Compound  Symmetry  Case  Functional  Remark  Net moment [μB/atom]  experimental value
chromium platinum sulfide (CrPtS2)  R-3m, No. 166  -  DFT (LDA)  -  0.13  -
MnNi2SnN  P4/mmm  -  DFT-PBEsol  -  0.42  -
Cu2MnSiSe4  I-42m  +1.6% biaxial strain in the (001) plane, other dimensions held  DFT-PBEsol  -  0.62  -
FePd  I41/amd  +1% biaxial strain in the (001) plane  LAK  -  1.74  unstrained Fe0.5Pd0.5 (alloy, Fm-3m): saturation moment per atom = 1.604 μB
gadolinium gallium oxide (GdGa3O6)  R3, No. 146  uniaxial strain ∥ [0001]: -1.2%  DFT-r2SCAN  -  0.70  -
manganese platinum germanide (Mn2PtGe)  P4/mmm, No. 123  uniaxial strain ∥ [100]: -1.2%  HSE12  -  2.15  -
Fe2CrCSn  P4/mmm, No. 123  uniaxial strain ∥ [001]: -1.5%  DFT (LDA)  doubtful: the cells may be in different spin or electronic states, so their differences needn't come from the stated change  0.84  -
NiPtCl6  R-3  -  DFT-HSE06  -  0.25  -
V2Cu5Pd intermetallic  C222, No. 21  -  DFT-r2SCAN  not the ground state  0.55  -
Nb5Fe  P4/mmm  -  DFT-PBEsol  -  0.07  -
CoMnCr4Se8  F-43m  -  DFT-HSE06  not the ground state  1.43  -
lithium ruthenium fluoride (LiRuF6)  R-3, No. 148  -  DFT-r2SCAN  -  0.38  -
barium iridium palladium oxide (BaIrPdO6)  P312, No. 149  -  DFT-PBEsol  -  0.30  -
Fe2PtPd intermetallic  P4/mmm, No. 123  -  BLYP+SOC  -  1.61  -
MnCo2Sn intermetallic  Fm-3m, No. 225  [110]–[001] shear strain: +1.12%  DFT-HSE06  -  1.86  unstrained MnCo2Sn (Fm-3m): saturation moment per atom = 1.27 μB (saturation magnetisation)
barium nickel nitride (Ba2NiN2)  Fmmm, No. 69  -  DFT-PBEsol  doubtful: it relaxed to a cell whose proportions differ from the given one's by over 8%  0.00  -
Sr2Fe2OSe2F2  I4/mmm, No. 139  at 12 GPa  DFT (LDA)  -  0.76  -
Pt3Ni2Au intermetallic  P4/mmm, No. 123  at 5 GPa  DFT-r2SCAN  -  0.48  -
K2BiRuO6  Fm-3m  -  SCAN  doubtful: the run may have ended in a false, metastable or unconverged electronic or spin state  0.00  -
calcium manganese oxide (CaMn3O6)  R3, No. 146  -  DFT-PBEsol  -  0.10  -
Fe5Sn intermetallic  P-3m1, No. 164  -  WC  -  1.94  -
Mn2Cd2SSe3  R3m, No. 160  -  DFT-PBEsol  not the ground state  1.18  -
MnCo2Al intermetallic  Fm-3m, No. 225  -  HISS  -  1.87  saturation moment per atom = 1 μB
Na2MoBr6  R-3  -4.5% uniaxial strain along [11-20]  DFT (LDA)  -  0.22  -